Simulation summary

Cu5ZrSc4 [P4/mmm], neutral Sc_Zr, supercell of 40 atoms | r²SCAN+D3(BJ) | electronic density of states near the Fermi level (within about 0.4 eV): 0.791 states/eV per atom
VHfTaO6 [P42nm], (100) surface, 7.1 Å film | r2SCAN | ionization energy: 5.35 eV
Ga6As3P2Sb [Cm] | HSE06 | calculated band gap: 0.85 eV
MoTiNb2C4 [I-4m2], (100) surface plane, 8.8-Å-thick slab | r²SCAN+D3(BJ)-ATM | electronic density of states near the Fermi level (within about 0.2 eV): 0.450 states/eV per atom
ZnSiO3 [Pnma] | r²SCAN+rVV10 | mean atomic volume: 8.2 Å³ per atom [measured: ZnSiO3 (C2/c): volume = 11.05 Å³/atom (diffraction)]
Ta2TiGe3Si3 [C2] | r2SCAN | formation enthalpy: -0.36 eV atom⁻¹
TaFeSr2O6 [P21/c], (010) surface plane, 8.4-Å-thick slab | PBEsol (remark: not the ground state) | E_vac − EF: 4.62 eV
FeSi-type CrGe | LDA (remark: doubtful: it includes the strain energy of another functional's geometry) | formation enthalpy: -0.04 eV atom⁻¹